DFT results

MgNiSiO4 olivine; r2SCAN+U; largest atomic moment: 1.70 μB; magnetisation: 0.00 T; lead of parallel spins over the best other order: -1 meV per magnetic atom
rhombohedral Mg18Zn8MnO27 (space group R-3m); DFT (r2SCAN) (remark: the magnetic order is undecided); largest atomic moment: 4.19 μB; magnetisation: 0.11 T; lead of parallel spins over the best other order: 0.0 meV per magnetic atom
TiSb (space group Fm-3m); DFT (r2SCAN); largest atomic moment: 0.76 μB; magnetisation: 0.00 T; size of the spin polarisation at Fermi level: 0.00 %; lead of parallel spins over the best other order: -39 meV per magnetic atom
cubic Sr16CrGe15O48 (space group Fm-3m); r2SCANh (remark: the magnetic order is undecided); largest atomic moment: 1.68 μB; magnetisation: 0.03 T
monoclinic WAl31Bi16P16 (space group C2); r2SCAN+rVV10 (remark: the magnetic order is undecided); largest atomic moment: 0.55 μB; magnetisation: 0.01 T; lead of parallel spins over the best other order: 0.0 meV per magnetic atom
tetragonal MnCo2Ga3 (space group P4/mmm); DFT (r2SCAN); largest atomic moment: 3.33 μB; magnetisation: 0.00 T; size of the spin polarisation at Fermi level: 0.00 %; lead of parallel spins over the best other order: -9 meV per magnetic atom
Ni4FeS4 (space group I-42m); DFT (r2SCAN); largest atomic moment: 2.54 μB; magnetisation: 0.01 T; size of the spin polarisation at Fermi level: 68 %; lead of parallel spins over the best other order: 29 meV per magnetic atom
cubic ThBi (space group Pm-3m); DFT (r2SCAN) (remark: the magnetic order is undecided); largest atomic moment: 0.40 μB; magnetisation: 0.15 T; size of the spin polarisation at Fermi level: 3 %; lead of parallel spins over the best other order: 2 meV per magnetic atom
monoclinic LiCoPO4 (space group Cc); r2SCAN+U; largest atomic moment: 2.54 μB; magnetisation: 0.00 T; lead of parallel spins over the best other order: -1 meV per magnetic atom [measured: LiCoPO4 (Pnma): ordered moment = 3.54 μB (for Co, at a low temperature, by neutron diffraction, on a single crystal); LiCoPO4 (olivine, orthorhombic, Pnma): saturation moment per atom = 0.5143 μB (along b, pulsed-field magnetization)]
triclinic Sr7NiRh8Te8O48 (space group P1); DFT (r2SCAN) (remark: the magnetic order is undecided); largest atomic moment: 1.58 μB; magnetisation: 0.12 T; lead of parallel spins over the best other order: 0.0 meV per magnetic atom
Sr5Si2P (space group I4/mcm); r2SCAN+rVV10 (remark: the magnetic order is undecided); largest atomic moment: 0.05 μB; magnetisation: 0.05 T; size of the spin polarisation at Fermi level: 19 %
monoclinic Ba3IrAu (space group P21/m); DFT (r2SCAN) (remark: the magnetic order is undecided); largest atomic moment: 0.03 μB; magnetisation: 0.01 T; size of the spin polarisation at Fermi level: 13 %
Magnéli phase V7O13; DFT (r2SCAN); largest atomic moment: 1.21 μB; magnetisation: 0.53 T; size of the spin polarisation at Fermi level: 100 %; lead of parallel spins over the best other order: 10 meV per magnetic atom
trigonal Gd3N2S (space group P-3m1); DFT (r2SCAN) (remark: the magnetic order is undecided); largest atomic moment: 6.97 μB; magnetisation: 0.79 T; size of the spin polarisation at Fermi level: 2 %; lead of parallel spins over the best other order: -6 meV per magnetic atom
orthorhombic La4AuGe3 (space group Pmm2); DFT (r2SCAN) (remark: the magnetic order is undecided); largest atomic moment: 0.14 μB; magnetisation: 0.03 T; size of the spin polarisation at Fermi level: 3 %
AlMoO4 (space group Cmmm); r2SCAN+U; largest atomic moment: 0.52 μB; magnetisation: 0.00 T; lead of parallel spins over the best other order: -46 meV per magnetic atom
tetragonal CaMn2Ge2 (space group I4/mmm); DFT (r2SCAN); largest atomic moment: 3.68 μB; magnetisation: 0.00 T; size of the spin polarisation at Fermi level: 0.00 %; lead of parallel spins over the best other order: -185 meV per magnetic atom [measured: ordered moment = 2.67 μB (for Mn, 2 K, neutron powder diffraction)]
tetragonal Ag16Be7MnGe8S32 (space group I-4); r2SCANh (remark: the magnetic order is undecided); largest atomic moment: 4.20 μB; magnetisation: 0.05 T
triclinic FeSb3C8N8H20F24 (space group P1); HSE06+D3 (remark: the magnetic order is undecided); largest atomic moment: 2.49 μB; magnetisation: 0.05 T
triclinic Li9V5Si2O16 (space group P-1); r2SCAN+U; largest atomic moment: 1.51 μB; magnetisation: 0.00 T; lead of parallel spins over the best other order: -47 meV per magnetic atom
rhombohedral USc2Ni9 (space group R-3m); DFT (r2SCAN); largest atomic moment: 1.90 μB; magnetisation: 0.06 T; size of the spin polarisation at Fermi level: 49 %; lead of parallel spins over the best other order: 48 meV per magnetic atom
orthorhombic BaCe2EuO6 (space group Pmn21); hybrid DFT (HSE06) (remark: the magnetic order is undecided); largest atomic moment: 6.77 μB; magnetisation: 0.50 T; lead of parallel spins over the best other order: 0.0 meV per magnetic atom
Hg7In32CrSe24 (space group P1); r2SCAN+rVV10 (remark: the magnetic order is undecided); largest atomic moment: 3.51 μB; magnetisation: 0.02 T; size of the spin polarisation at Fermi level: 12 %; lead of parallel spins over the best other order: 0.0 meV per magnetic atom
βII-Li2MnSiO4; r2SCAN+U; largest atomic moment: 4.08 μB; magnetisation: 0.00 T; lead of parallel spins over the best other order: -5 meV per magnetic atom